DFT results

tetragonal Fe2B [I4/mcm], (101) surface, 4.8 Å film by DFT-PBEsol -> density of states within about 0.2 eV of the Fermi energy 0.834 states/eV per atom, spin polarization around the Fermi energy -44.34 %, largest single-site spin moment (m_max) 2.379 μ_B
CoNi [Fd-3m] by DFT-PBEsol -> density of states within about 0.2 eV of the Fermi energy 1.074 states/eV per atom, spin polarization around the Fermi energy -74.20 %, largest single-site spin moment (m_max) 1.682 μ_B [measured: CoNi (alloy, Fm-3m): ordered moment 1.8 μB (for Co, neutron diffuse scattering)]
Mo1 Ru1 Si1(110) surface [F-43m], 6.1 Å thick layer by DFT (LDA) -> density of states within about 0.2 eV of the Fermi energy 0.955 states/eV per atom
Ga6 Nb1 Ta1(010) surface [C2/m], 5.7 Å thick layer by DFT-PBE -> density of states within about 0.2 eV of the Fermi energy 0.487 states/eV per atom